Task: estimate the DFT-HSE06 result for sodium magnesium tin sulfide (Na<sub>2</sub>MgSnS<sub>4</sub>) (space group I-42m, #121).
Answer: volume 22 Å^3/atom

Task: estimate the DFT-r2SCAN result for magnesium zinc sulfide (MgZnS<sub>2</sub>) (space group R3m, #160).
Answer: volume 21 Å^3/atom

Q: What does r2SCAN+D3(BJ) give for C<sub>2</sub>H<sub>4</sub>Sb<sub>4</sub> (space group P2<sub>1</sub>/c, #14) (biaxially strained by -1% in the (010) plane)?
A: The volume is 18 Å^3/atom.

Task: estimate the DFT (LDA) result for Heusler TiCo<sub>2</sub>Sn (biaxially strained by -1.5% in the (110) plane) (remark: doubtful).
Answer: volume 13 Å^3/atom
Experimentally, unstrained TiCo2Sn (Fm-3m) has a volume of 14.02 Å³/atom (diffraction).

Q: What does DFT-r2SCAN give for cadmium zinc lead selenide (CdZnPbSe<sub>4</sub>) (space group I-4, #82)?
A: The volume is 28 Å^3/atom.

Q: What does PET-MAD-S 1.6 (machine-learned potential) give for the V-Sn compound V<sub>2</sub>Sn (space group Cmcm, #63)?
A: The volume is 16 Å^3/atom.

Q: What does DFT-PBEsol give for calcium iron oxide (CaFe<sub>7</sub>O<sub>12</sub>) (space group Im-3, #204) (remark: not the ground state)?
A: The volume is 9 Å^3/atom.

Task: estimate the DFT-HSE06 result for Ag<sub>2</sub>CdSiSe<sub>2</sub>Te<sub>2</sub> (space group Fmm2, #42) (biaxially strained by -1% in the (001) plane).
Answer: volume 29 Å^3/atom